r²SCAN run on Ta3Co2Si (Fd-3m) finished: average volume per atom = 14.2 Å³ per atom
r2SCAN+rVV10 run on monoclinic AgVTeO5 (P2_1/c, no. 14) finished: average volume per atom = 13.5 Å³ per atom
r²SCAN run on cubic ordered NiIn0.5Al0.5 (Fm-3m, no. 225) finished: average volume per atom = 13.5 Å³ per atom
HSE run on trigonal Mg3Si2O5(OH)4 (P31m, no. 157) finished: average volume per atom = 10.1 Å³ per atom; vs expt.: volume = 9.95 Å³/atom (293 K, diffraction)
HSEsol run on monoclinic Li6Sn8SbBr24 (C2/c, no. 15) finished: average volume per atom = 31.7 Å³ per atom
r²SCAN run on trigonal Co2Ga3 (P-3m1, no. 164) finished: average volume per atom = 13.5 Å³ per atom
r²SCAN run on orthorhombic Y3IrC (Cmcm, no. 63) finished: average volume per atom = 21.2 Å³ per atom
GGA-PBEsol run on orthorhombic VS (Pmmn, no. 59) finished: average volume per atom = 13.2 Å³ per atom; vs expt.: VS (P63/mmc): volume = 14.21 Å³/atom (diffraction)
r2SCAN+rVV10 run on cubic K3LuF6 (Ia-3, no. 206) finished: average volume per atom = 19.1 Å³ per atom
r²SCAN run on Ti2Co2GeTe (Pmc21) finished: average volume per atom = 14.7 Å³ per atom
r2SCAN+rVV10 run on monoclinic TiVO4 (P2_1/m, no. 11) finished: average volume per atom = 11.1 Å³ per atom
r²SCAN run on orthorhombic Zr4AlC2 (Cmcm, no. 63) finished: average volume per atom = 16.7 Å³ per atom
r²SCAN run on monoclinic V5O9 (C2/m, no. 12) finished: average volume per atom = 10.9 Å³ per atom; vs expt.: V5O9 (P-1): volume = 10.00 Å³/atom (diffraction)
HSE06+D3 run on rhombohedral Li2Cd2S3 (R-3m, no. 166) finished: average volume per atom = 17.1 Å³ per atom
r²SCAN run on CaLuSi2 (P21/m) finished: average volume per atom = 21.5 Å³ per atom
r²SCAN run on tetragonal CuGa2Al2Sb3Te2 (I-4m2, no. 119) finished: average volume per atom = 28.4 Å³ per atom
r2SCAN+rVV10 run on monoclinic Y2O2(O2) (C2/m, no. 12) finished: average volume per atom = 13.1 Å³ per atom; vs expt.: Y2O2(O2) (P21/c): volume = 17.16 Å³/atom (diffraction)
r²SCAN run on rhombohedral Sc4SeS2 (R-3m, no. 166) finished: average volume per atom = 19.8 Å³ per atom
r²SCAN run on Ti29N30 (P4/m) finished: average volume per atom = 9.6 Å³ per atom
r²SCAN run on trigonal ScZrBS2 (P3m1, no. 156) finished: average volume per atom = 20.1 Å³ per atom
r²SCAN run on rhombohedral LaPt3Au2 (R3m, no. 160) finished: average volume per atom = 19.0 Å³ per atom
r²SCAN run on SrMgSi (Pnma) finished: average volume per atom = 25.4 Å³ per atom
r²SCAN run on hexagonal Ti4Nb2CdB10O2 (P-6m2, no. 187) finished: average volume per atom = 9.9 Å³ per atom
HSE06+D3 run on monoclinic NbMo2O8F (P2_1/m, no. 11) finished: average volume per atom = 12.6 Å³ per atom
HSE06+D3 run on Ca2SnTe3 (P-3m1) finished: average volume per atom = 30.6 Å³ per atom
HSE run on cubic Li3NbO4 (I-43m, no. 217) finished: average volume per atom = 9.2 Å³ per atom; vs expt.: volume = 9.30 Å³/atom (295 K, diffraction)
HSE06+D3 run on layered monoclinic GeSe2 finished: average volume per atom = 27.7 Å³ per atom
r2SCAN+rVV10 run on trigonal SbTe2 (P-3m1, no. 164) finished: average volume per atom = 31.8 Å³ per atom
r2SCAN+rVV10 run on trigonal In7As5Te3 (P3m1, no. 156) finished: average volume per atom = 30.6 Å³ per atom
r²SCAN run on hexagonal BaSrAlTaO6 (P6_3/mmc, no. 194) finished: average volume per atom = 12.7 Å³ per atom
HSE run on triclinic AgBi4ReO10 (P-1, no. 2) finished: average volume per atom = 14.7 Å³ per atom
r²SCAN run on monoclinic KInNb2B4O12 (Pc, no. 7) finished: average volume per atom = 13.5 Å³ per atom